According to r²SCAN+rVV10, BiCoTi (F-43m) has a formation enthalpy of -0.29 eV per atom. According to r²SCAN, Nb8Ti4Zn3MgPb16O48 (Cm) has a formation enthalpy of -2.25 eV per atom. At the r²SCAN level, barium selenite (BaSeO3) (P2_1/m) shows a formation enthalpy of -2.06 eV per atom. In the lab, it shows a formation enthalpy of -1041 kJ/mol. According to r²SCAN, antiperovskite Fe3RhN (Pm-3m) has a formation enthalpy of -0.14 eV per atom. At the r²SCAN+rVV10 level, SrSHBr (P6_3mc) shows a formation enthalpy of -1.56 eV per atom. According to r²SCAN, BeAg2SiS4 (Pc) has a formation enthalpy of -0.66 eV per atom. At the r²SCAN+rVV10 level, arsenic(III) telluride (As2Te3) (P2_1/c) shows a formation enthalpy of 0.02 eV per atom. Experiment gives As2Te3 (C2/m) a formation enthalpy of -9 kcal/mol (298 K). At the HSE level, Ga2TeS2 (I4_1md) shows a formation enthalpy of -0.69 eV per atom. According to r²SCAN, Fe3Te4 (R-3) has a formation enthalpy of -0.04 eV per atom. At the HSEsol level, Ga8Ag8Te7SeS8 (P1) shows a formation enthalpy of -0.49 eV per atom. According to HSE06+D3, ordered Hg0.75Cd0.25S (I-42m) has a formation enthalpy of -0.37 eV per atom. According to r²SCAN, Sm2Rh3Ga (R-3m) has a formation enthalpy of -0.88 eV per atom. According to r²SCAN, quartz (silicon dioxide) (P3_221) has a formation enthalpy of -3.02 eV per atom. Measurements on SiO2 (P3221) find a formation enthalpy of -910.94 kJ/mol, or -3.1471 eV/atom (alpha, 298 K). At the r²SCAN+rVV10 level, CuGeAsTe (Pca2_1) shows a formation enthalpy of -0.06 eV per atom. At the r²SCAN level, NdCoAsH (P4/nmm) shows a formation enthalpy of -0.83 eV per atom. According to HSEsol, Be15ZnHg16Te32 (I-4) has a formation enthalpy of -0.37 eV per atom. According to r²SCAN, AlBe3Nb2 (P6_3/mmc) has a formation enthalpy of -0.33 eV per atom. At the r²SCAN0 level, Sc4Sr3O9 (R3) shows a formation enthalpy of -3.57 eV per atom. At the r²SCAN level, Pu2B3C2 (Cmmm) shows a formation enthalpy of -0.45 eV per atom. At the r²SCAN+rVV10 level, BiThTe (P4/nmm) shows a formation enthalpy of -1.09 eV per atom. According to r²SCAN, tin hypothiodiphosphate (Sn2P2S6) (P2_1/c) has a formation enthalpy of -0.41 eV per atom. According to r²SCAN, Ti3NiAl2C (R3m) (no spin) has a formation enthalpy of -0.71 eV per atom. According to r²SCAN, BaSrNi (C2/m) has a formation enthalpy of 0.00 eV per atom. According to optB86b-vdW, Ni2BiTe2 (P6_3/mmc) has a formation enthalpy of -0.17 eV per atom. At the r²SCANh level, Sr15RhGe16O48 (Fmm2) shows a formation enthalpy of -2.35 eV per atom. According to r²SCAN, Mg2SiSe4 (I-4) has a formation enthalpy of -1.02 eV per atom. According to HSE06+D3, AsS16F48N15 (Cm) has a formation enthalpy of -0.85 eV per atom. According to r²SCAN, ZnPd6Zr (P4/mmm) has a formation enthalpy of -0.62 eV per atom. According to r²SCAN, anti-B-sesquioxide-type trimagnesium dinitride (C2/m) has a formation enthalpy of -0.83 eV per atom. When Mg3N2 (Ia-3) is measured, the formation enthalpy is -463.2 kJ/mol (298 K). At the HSE06+D3 level, W7TiS16 (R3m) shows a formation enthalpy of -0.93 eV per atom. According to r²SCAN, CoBa2O4 (Pnma) has a formation enthalpy of -2.29 eV per atom. At the rev-vdW-DF2 level, TlAsO2 (Cc) shows a formation enthalpy of -1.14 eV per atom.